How well do first-principles methods describe Ba5Ru2O10 (P63/mmc)?

Volume: calculated: DFT-r2SCAN 16.24 Å³/atom | measured: 16.32 Å³/atom (293 K, diffraction)